Computed values

r²SCAN gives Ca4SnPbO8 (space group P2/m) (-1% equibiaxial strain in (100)) a first-shell O bond distance (max.) of 2.515 Å and a strain perpendicular to the (100) plane of 0.583 %.

rev-vdW-DF2 gives AlB2Sb3 (space group Amm2) a calculated minimum vertical band gap of 0.561 eV.

r²SCAN predicts that Hf2NbTi2C5 (space group R3m) (-1.5% biaxial strain in the (0001) plane) has a D(E) averaged from about 0.2 eV below to about 0.2 eV above E_F of 0.213 states/eV per atom, a strain energy of 9.862 meV/atom and a mean biaxial stress (tension positive) of -9.385 GPa.

RPBE predicts that ordered MgTe0.25Se0.75 (space group R3m) (-2% equibiaxial strain in (0001)) has a strain energy of 5.746 meV/atom and a mean biaxial stress (tension positive) of -1.571 GPa.

GGA-PBEsol predicts that TaTi3Si2Ge2 (space group Pmmm) (remark: doubtful: the average over energy may be far from the value at the Fermi level itself, and can even change the other way) has a D(E) averaged from about 0.2 eV below to about 0.2 eV above E_F of 0.631 states/eV per atom.

Experiment gives LaAlO3 (R-3c) a band gap of 5.6 eV (single crystal, optical measurement). GGA-PBE predicts that rhombohedral lanthanum aluminium oxide (space group R-3c) has a calculated E_gap of 4.06 eV.

When Nb3Pt (Pm-3n) is measured, the volume is 17.16 Å³/atom (diffraction). PET-OMat-S (machine-learned potential) gives A15 Nb3Pt (space group Pm-3n) a volume of 17.6 A^3/atom.

PET-OMAD-S (machine-learned potential) gives Cs6OBr4 (space group R-3c) (+1.6% biaxial strain in the (0001) plane) a strain energy of 1.344 meV/atom and a mean biaxial stress (tension positive) of 0.312 GPa.

GGA-PBE predicts that HfVTi2O8 (space group Cmm2) (+1% equibiaxial strain in (100)) has a maximum spin magnetic moment on a single atom of 0.825 μ_B.

GGA-PBEsol gives AgCuIn (space group Cm) (+3% equibiaxial strain in (001)) a first-shell Cu bond distance (max.) of 3.451 Å and a strain perpendicular to the (001) plane of -4.877 %.

r²SCAN gives Pb2MgSe2Te (space group Immm) a density ρ of 7.100 g/cm3, a mean nearest-neighbor separation of 2.957 Å, a unit cell dimension a of 4.269 Å, a unit cell dimension b of 6.109 Å, a cell length c of 12.99 Å and an avg. NN distance at the Mg site (6 neighbors) of 2.910 Å.

rev-vdW-DF2 predicts that SnMgO2 (space group Imma) (+3% biaxial strain in the (001) plane) has a unit cell dimension a of 5.686 Å, a unit cell dimension b of 5.742 Å, a cell length c of 8.483 Å, a density ρ of 4.197 g/cm3, a mean nearest-neighbor separation of 2.093 Å and a shortest O–neighbor distance in the first coordination shell of 2.037 Å.

GGA-PBE gives alpha-germanium(II) telluride (space group R3m) a lowest zone-center optical phonon frequency (negative if imaginary) of 90.89 cm⁻¹.

r²SCAN predicts that SnZrO3 (space group P4mm) has a volume of 14.5 A^3/atom.

r2SCAN+D3(BJ) predicts that H2SO3 (space group P1) has a density ρ of 2.186 g/cm3, a mean nearest-neighbor separation of 1.160 Å, a unit cell dimension a of 4.645 Å, a unit cell dimension b of 4.901 Å, a cell length c of 5.610 Å and an avg. NN distance at the S site (3 neighbors) of 1.557 Å.

GFN1-xTB (tight binding) gives B3N2As (space group Cm) (remark: without LO-TO splitting) a highest-frequency Γ mode without LO–TO splitting of 1123 cm⁻¹.